formula  space group  system  method  remark  result  expt.
δ-Ni2Al3  -  (0001)-oriented surface, 14.8 Å thick film  MEAM (force field)  -  surface energy γ 1.17 J m⁻²  -
WS2  P63/mmc  -  PET-OMat-S+D3(BJ) (machine-learned potential)  -  V/N 17.6 A^3/atom  volume 17.68 Å³/atom (diffraction)
monoclinic LiNCO  Cm  -  GGA-PBE  -  V/N 11.3 A^3/atom  -
BaSrZrTiO6  Pmmm  -  SCAN  doubtful: it includes the strain energy of another functional's geometry  ΔE_mix vs. P4/mmm Ba2ZrTiO6 and P4/mmm Sr2ZrTiO6 3.327 meV atom⁻¹  -
L12-ordered CuAu3  -  (111)-oriented surface, 9.2 Å thick film  GGA-PBE  doubtful  mean density of states in a window of roughly ±0.2 eV centred on EF 0.275 states/eV per atom  -
trigonal Ga2AlP2As  P3m1  Ge-for-Al substitution, 1 in every 4 substituted  r²SCAN  -  energy of substitution 2.17 eV  -
SnSe2 (tin(IV) selenide)  -  Zr-for-Sn substitution in a sheet, 1 in every 12 substituted  rev-vdW-DF2  -  theoretical maximum bandgap in the neighbourhood of the Fermi energy 0.487 eV; theoretical highest occupied to lowest unoccupied eigenvalue gap 0.487 eV  -
TaNbC2  P4/mmm  (110) surface, 4.5 Å film  PET-OMAD-S (machine-learned potential)  -  surface energy γ 1.71 J m⁻²  -
CsCl-type YCu  -  -  LDA  -  V/N 19.3 A^3/atom  -
L12 PtNi3  Pm-3m  (111) surface, 10.6 Å film  r²SCAN  -  spin polarization near the Fermi level -74.67 %; highest spin magnetic moment among all atomic sites 1.014 μ_B  -
rhombohedral Li3Al2  R-3m  -  r2SCAN+D3(BJ)  -  mean density of states in a window of roughly ±0.2 eV centred on EF 0.184 states/eV per atom  -
orthorhombic LiSi2N3  Cmc2_1  (110)-oriented surface, 9.1 Å thick film  HSE06@PBE  -  EA 1.42 eV  -
monoclinic HfZr2TiSi4  Pm  -  MACE-MPA-0 (machine-learned potential)  -  G_VRH 101.7 GPa; Young's modulus E in the Hill approximation 250.3 GPa; Hill-averaged Poisson ratio 0.231  -
orthorhombic CsRbAs2O4  Pmc2_1  -  PBE+D3(BJ)  -  average electron effective mass 0.84 m0  -
InGaSe2  P3m1  sheet, 2 layers  r2SCAN+D3(BJ)  -  cleaving energy 0.26 J m⁻²  -
B20-type manganese monogermanide  -  (001)-oriented surface, 7.0 Å thick film  GGA-PBEsol  -  average nearest-neighbor distance ⟨dNN⟩ 2.412 Å; slab thickness between the outermost nuclei 5.634 Å; minimum atomic pair distance r_min 2.377 Å  -
rhombohedral Si3C  R-3m  neutral Si vacancy (next to 3 C), simulation box of 32 atoms  GFN1-xTB (tight binding)  -  mean density of states in a window of roughly ±0.4 eV centred on EF 0.246 states/eV per atom  -
In2CS  R3m  (11-20) surface, 5.7 Å film  GGA-PBE  -  EA 4.29 eV  -
monoclinic W2MoS4Se2  Cm  2D form, 1L  HSE06@PBE  -  theoretical band-gap energy 2.33 eV  -
orthorhombic CrSBr (chromium sulfur bromide)  Pmmn  2D form, 2-layer slab  LDA  -  cleaving energy 0.20 J m⁻²  -
SnO2  -  (001) film, about 8 Å thick, with Si for the outermost Sn  HSE  -  valence band maximum below the vacuum level 8.99 eV  -
SnS2  Fdd2  -  PET-MAD-S 1.6 (machine-learned potential)  -  V/N 28.2 A^3/atom  -
monoclinic WSSe  Cm  neutral S on the Se site (site 1 of 4), simulation box of 24 atoms  HSE06@PBE  doubtful: the step to a band edge, which was taken from another method's bands, may not hold here  theoretical maximum bandgap in the neighbourhood of the Fermi energy 1.339 eV; theoretical highest occupied to lowest unoccupied eigenvalue gap 1.339 eV  WSSe (P3m1): optical gap 1.89 eV (film, 1 layer, 4 K, reflectance contrast and photoluminescence)
monoclinic Ba3HfZr2O9  P2/m  neutral Hf on the Zr site, simulation box of 30 atoms  PBE0@PBE  -  theoretical maximum bandgap in the neighbourhood of the Fermi energy 5.892 eV; theoretical highest occupied to lowest unoccupied eigenvalue gap 5.892 eV  -
Ga6Te2SeS3  -  2D form  LDA  -  valence band maximum below the vacuum level 5.76 eV  -
orthorhombic MgCd2S3  Pmn2_1  (100)-oriented surface, 6.1 Å thick film  r²SCAN  -  surface energy γ 0.56 J m⁻²  -
orthorhombic HfTiN  Pmn2_1  neutral N self-interstitial, 24-atom supercell, referenced to the pure elements  MACE-MPA-0 (machine-learned potential)  -  formation energy E_f -3.12 eV  -
rhombohedral Cs2FI  R-3m  -  SevenNet-0 (machine-learned potential)  -  formation enthalpy -2.10 eV atom⁻¹  -
orthorhombic palladium diselenide  Pbca  (100)-oriented surface, 12.6 Å thick film  r²SCAN  -  theoretical band-gap energy 0.00 eV  bulk PdSe2 (Pbca): band gap 0.4 eV (thermal gap)
triclinic In2Ga4P3As3  P1  -  GGA-PBEsol  -  cell length a 6.955 Å; unit-cell edge length b 6.961 Å; lattice constant c 6.970 Å; mass density 4.971 g/cc; average nearest-neighbor distance ⟨dNN⟩ 2.414 Å; average distance between In and its 4 nearest neighbours 2.574 Å  -
Li3Cu2Cl5  C2/m  -  GGA-PBE  -  V/N 20.0 A^3/atom  -
β-trisilicon tetranitride  -  (0001)-oriented surface, 7.3 Å thick film  GGA-PBE  -  valence band maximum below the vacuum level 5.90 eV  -